Simulation summary

At the MACE-MPA-0 (machine-learned potential) level, OsSrO$_{3}$ in C2/m, monoclinic shows an average volume per atom of 15.8 A^3/atom.

At the GGA-PBEsol level, YPtAg in P21/m shows an average volume per atom of 19.8 A^3/atom.

At the GGA-PBEsol level, AlMoHf$_{6}$ in I4/mmm, tetragonal shows an average volume per atom of 19.7 A^3/atom.

At the HSE level, YKTe$_{4}$ in P4/nbm, tetragonal shows an average volume per atom of 34.4 A^3/atom.

At the GGA-PBEsol level, CuRuMo$_{2}$ in P4mm, tetragonal shows an average volume per atom of 14.0 A^3/atom.

At the SevenNet-0 (machine-learned potential) level, Pt$_{3}$CeB in Pm$\bar{3}$m, cubic shows an average volume per atom of 17.0 A^3/atom.

At the r2SCAN+D3(BJ) level, ordered SnS$_{0.5}$Se$_{1.5}$ in Cm, monoclinic shows an average volume per atom of 25.5 A^3/atom.

According to non-SCC DFTB (tight binding), Si$_{2}$C (disilicon carbide) in I$\bar{4}$m2, tetragonal has an average volume per atom of 15.4 A^3/atom.

According to GGA-PBEsol, W$_{4}$V$_{3}$Hf$_{2}$ in Immm, orthorhombic has an average volume per atom of 15.8 A^3/atom.

According to EAM (force field), Ag$_{4}$Pt$_{7}$ in C2/m, monoclinic has an average volume per atom of 15.3 A^3/atom.

At the GGA-PBEsol level, Nb$_{2}$Ti$_{5}$ in C2/c, monoclinic shows an average volume per atom of 17.0 A^3/atom.

At the r²SCAN level, Au$_{2}$CuBa$_{4}$ in C2/m, monoclinic shows an average volume per atom of 39.6 A^3/atom.

According to r²SCAN, Co$_{4}$Hf$_{6}$Si$_{3}$Ge$_{3}$ in Amm2, orthorhombic has an average volume per atom of 15.4 A^3/atom.

At the r²SCAN level, PtPd6Au2 in C2/m shows an average volume per atom of 15.5 A^3/atom.

According to GGA-PBEsol, Ca$_{8}$PN$_{4}$ in F$\bar{4}$3m, cubic has an average volume per atom of 22.0 A^3/atom.

According to r2SCAN+D3(BJ), Bi₂TeSeS in C2/m has an average volume per atom of 30.0 A^3/atom.

Experiment gives ZrCu2Zn (Fm-3m) a volume of 14.75 Å³/atom (diffraction). According to r2SCAN+D3(BJ), ZrCu2Zn in Fm-3m has an average volume per atom of 14.3 A^3/atom.

At the r²SCAN level, AlB$_{3}$PSb$_{3}$ in Pm, monoclinic shows an average volume per atom of 19.2 A^3/atom.

According to r²SCAN, CuBaPS$_{4}$ in I$\bar{4}$, tetragonal has an average volume per atom of 26.3 A^3/atom.

According to PET-OMat-S (machine-learned potential), Zn$_{3}$BeS$_{4}$ in I$\bar{4}$2m, tetragonal has an average volume per atom of 18.6 A^3/atom.

According to r2SCAN+D3(BJ), Tl3Ga3Se4Te2 in Cm has an average volume per atom of 29.8 A^3/atom.

At the HSE level, Sn$_{2}$Ge$_{3}$C in Cm, monoclinic shows an average volume per atom of 22.0 A^3/atom.

At the HISS level, Hf$_{3}$B$_{2}$ in P4/mbm, tetragonal shows an average volume per atom of 14.6 A^3/atom.

Experiment gives BiScO3 (C2) a volume of 13.73 Å³/atom (diffraction). According to GGA-PBEsol, BiScO$_{3}$ (bismuth scandate) in R3c, rhombohedral has an average volume per atom of 13.5 A^3/atom.